formula	symmetry	case	method	remark	calculated electronic band gap [eV]	measured
Ti3Se4	C2/m	(110) surface, 13.3 Å film	HISS	-	0.00	bulk Ti3Se4 (C2/m): band gap 0 eV (metallic, no gap)
MnSbS$_{2}$Cl	Pnma	-	DFT (r2SCAN)	not the ground state	1.36	-
(1 1 0)-oriented ThNiSi surface	I4$_{1}$md	7.1 Å film	DFT (LDA)	-	0.00	-
(1 1 0)-oriented TlInF$_{3}$ surface	C2/m	4.2 Å film	HSEsol	-	4.25	-
Y$_{7}$Pd$_{2}$S$_{2}$	-	(010)-oriented slab, about 15 Å thick (on the ordered crystal's own axes)	DFT (r2SCAN)	-	0.00	-
Sr2UCu2S5	C2/m	(010) surface, 5.9 Å film	DFT-PBEsol	-	0.00	-
Sc2InN3	C2/c	(010) surface, 9.6 Å film	HISS	-	1.93	-
WMoGe4	P4/mmm	(110) surface, 7.0 Å film	hybrid DFT (HSE06)	-	0.00	-
Sb$_{3}$Se$_{2}$S	P1	-	HSE06+D3(BJ)	-	0.00	-
(1 1 0)-oriented ZrAu$_{2}$Al surface	Fm-3m	4.6 Å film	r²SCAN+SOC	-	0.00	-
monoclinic indium tantalate	-	-	TPSS	-	3.85	-
FrSeO2F	P21/m	(010) surface, 9.9 Å film	hybrid DFT (HSE06)	-	5.02	-
antimony oxysulfide	Cmc2$_{1}$	-	HSEsol	-	0.95	-
(10-11)-oriented Ni$_{4}$Zn surface	R-3m	6.5 Å film	HISS	-	0.00	-
Au8Sn	I4/mmm	(110) surface, 12.5 Å film	DFT-PBEsol	-	0.00	-
(1 1 0)-oriented V$_{2}$MoCr surface	P4/mmm	4.2 Å film	hybrid DFT (HSE06)	-	0.00	-
Mg4PdPtCu6	R-3m	-	BEEF-vdW	-	0.00	-
MoOI$_{4}$	P1	-	mTASK	-	0.00	-
TeSe	P2$_{1}$2$_{1}$2$_{1}$	-	DFT-PBEsol	-	0.00	Se0.5Te0.5 (alloy, P3121): optical gap 0.75 eV (approximate, nominal composition, optical absorption)
(11-20)-oriented Cu$_{7}$Al surface	R-3m	5.2 Å film	DFT (r2SCAN)	-	0.00	-
Ni$_{3}$Cu$_{2}$Al$_{3}$	P-1	-	DFT (LDA)	-	0.00	-
(1 0 1)-oriented MoPt surface	P4/mmm	6.8 Å film	hybrid DFT (HSE06)	-	0.00	-
(0 1 0)-oriented ordered Si$_{0.5}$Ge$_{0.5}$ surface	Cm	3.9 Å film, hydrogen-capped	HSE06@PBE	-	2.80	Si0.5Ge0.5 (alloy, amorphous): optical gap 1.45 eV (film, hydrogenated a-Si,Ge:H, about 50 at.% Ge, glow discharge, Tauc plot)
ordered Sn$_{0.5}$Si$_{0.5}$O$_{2}$	P6$_{3}$mc	-	MS2	-	3.34	-